DFT results

At the r2SCAN level, orthorhombic magnesium tantalum carbide (MgTa<sub>2</sub>C<sub>3</sub>) in Immm, #71 shows a magnetic moment of 0.00 μB/atom.
According to r2SCAN, rhombohedral barium iron oxide (BaFeO<sub>3</sub>) in R3m, #160 has a density of 6.16 g/cm³, an energy above competing phases of -78 meV/atom and a cohesive energy of 5.31 eV/atom. In experiments on BaFeO3 (perovskite type), the density is 6.303 g/cm³ (X-ray cell volume).
According to r2SCAN, tetragonal titanium manganese antimonide (TiMnSb<sub>4</sub>) in I422, #97 has a largest atomic moment of 3.77 μB, a magnetisation of 0.28 T, a size of the spin polarisation at Fermi level of 50 % and a lead of parallel spins over the best other order of 94 meV per magnetic atom.
At the HSE06+D3 level, russellite bismuth tungsten oxide shows a computed band gap of 3.32 eV.
At the r2SCAN level, CsBi2GaO5 in C2/m shows a density of 6.66 g/cm³, an energy above competing phases of 48 meV/atom and a cohesive energy of 4.04 eV/atom.
According to r2SCAN+rVV10, cubic aluminium nitride in Fm-3m, #225 has a density of 4.15 g/cm³ and a cohesive energy of 5.80 eV/atom. Experiment gives AlN (P63mc) a cohesive energy of 266 kcal/mol (atomization energy per formula unit). Experiment gives AlN (wurtzite, P63mc) a density of 3.26 g/cm³ (300 K).
At the HSE06 level, tetragonal cesium hexabromotungstate(IV) in I4/mmm, #139 shows a computed least direct gap of 1.16 eV.
At the r2SCAN level, rhombohedral nickel zirconium sulfide (Ni<sub>2</sub>Zr<sub>3</sub>S<sub>6</sub>) in R3, #146 shows a shear modulus of 50 GPa and a Young's modulus of 126 GPa.
According to r2SCAN0, cubic rubidium sodium zirconium fluoride (RbNaZrF<sub>6</sub>) in F-43m, #216 has a volume of 17.5 Å³/atom.
According to PBE, trigonal La<sub>2</sub>GeI<sub>2</sub> in P-3m1, #164 has a density of 4.86 g/cm³, an energy above competing phases of -21 meV/atom and a cohesive energy of 4.27 eV/atom.
At the r2SCAN+rVV10 level, monoclinic Mn<sub>2</sub>NaAsTe in P2<sub>1</sub>/m, #11 shows a magnetic moment of 0.00 μB/atom.
According to a Pourbaix diagram (r2SCAN+D4, with tabulated energies of ions and oxides), RhSbSe in Pmn21 has a largest share of its atoms other than O and H that dissolve or leave as gas at pH 7 from −0.7 to 0.7 V of 33 %, a volume of the solids with oxygen that it turns into where it is least stable at pH 7 from −0.7 to 0.7 V, over its own of 1.1 and a largest driving force to decompose in water at pH 7 from −0.7 to 0.7 V of 0.38 eV per atom.
At the r2SCAN level, tetragonal NbK<sub>2</sub>O<sub>3</sub>F in I4mm, #107 shows a volume of 15.3 Å³/atom.
At the r2SCAN level, monoclinic Hg<sub>2</sub>CuAsSe<sub>4</sub> in Cm, #8 shows a volume of 26.8 Å³/atom.
At the r2SCAN level, hexagonal intermetallic YIr in P6<sub>3</sub>/mmc, #194 shows a density of 10.33 g/cm³, an energy above competing phases of 483 meV/atom, a cohesive energy of 6.00 eV/atom and a states at Fermi level of 0.28 per eV per atom.
According to PBE against the same structure, Ba2CrPaO6 in P4/mbm (compare: structure) has an energy in PBE above the lower structure in its try's report of 38 meV per atom.
At the vdW-DF3-opt2 level, Mg(OH)F in P21/m shows a magnetic moment of 0.00 μB/atom.
According to linear response in PBEsol, cubic Laves phase Ni<sub>2</sub>Ca has an electron-phonon coupling λ of 0.20.
At the HSE06 level, β-manganese monoselenide shows a computed band gap of 3.22 eV. In experiments on MnSe (F-43m), the band gap is 3.4 eV (film).
At the r2SCAN level, hexagonal intermetallic SrNi<sub>2</sub>Pd<sub>3</sub> in P6/mmm, #191 shows a density of 8.52 g/cm³, an energy above competing phases of 133 meV/atom, a cohesive energy of 4.13 eV/atom and a states at Fermi level of 0.84 per eV per atom.
At the r2SCAN+rVV10 level, Cs2Rb7Br9 in Amm2 shows a magnetic moment of 0.00 μB/atom.
According to r2SCAN, orthorhombic intermetallic K<sub>2</sub>CdSn in Cmcm, #63 has a volume of 37.8 Å³/atom.
According to PBE, alpha-Zr<sub>2</sub>N<sub>2</sub>S has a density of 5.48 g/cm³, an energy above competing phases of 13 meV/atom and a cohesive energy of 6.90 eV/atom.
At the r2SCAN level, rhombohedral lanthanum yttrium nitride (LaY<sub>4</sub>N<sub>5</sub>) in R-3m, #166 shows a density of 6.08 g/cm³ and a cohesive energy of 6.28 eV/atom.
According to r2SCAN+rVV10, orthorhombic cesium sodium tin oxide (CsNaSnO<sub>3</sub>) in Cmcm, #63 has a magnetic moment of 0.00 μB/atom.
At the r2SCAN level, hexagonal potassium silver telluride (KAgTe) in P6<sub>3</sub>/mmc, #194 shows an electronic permittivity by r2SCAN of 6.68.
According to r2SCAN+rVV10, cubic cesium strontium mercury bromide (Cs<sub>2</sub>SrHgBr<sub>6</sub>) in Fm-3m, #225 has a magnetic moment of 0.00 μB/atom.
At the r2SCAN+U level, orthorhombic nickel manganese fluoride (NiMnF<sub>5</sub>) in Immm, #71 shows a largest atomic moment of 3.27 μB, a magnetisation of 0.00 T and a lead of parallel spins over the best other order of -9.7 meV per magnetic atom.
According to r2SCAN, CePt4Cd in F-43m has a density of 15.60 g/cm³, an energy above competing phases of -77 meV/atom, a cohesive energy of 5.51 eV/atom and a states at Fermi level of 0.75 per eV per atom.
According to r2SCAN+U, Fe3GeO6 in P1 has a computed band gap of 1.17 eV.
At the PBEsol+DMFT at 600 K with a fixed double counting level, alpha-MnAs in P63/mmc (double counting: fixed, kelvin: 600) shows a magnetic ions' share of the states at the poorer edge of the gap by DMFT, taken as 0 if there is no gap or a wide band sets it of 0.0 %.
According to r2SCAN, SiAsH in P3m1 has a volume of 20.6 Å³/atom.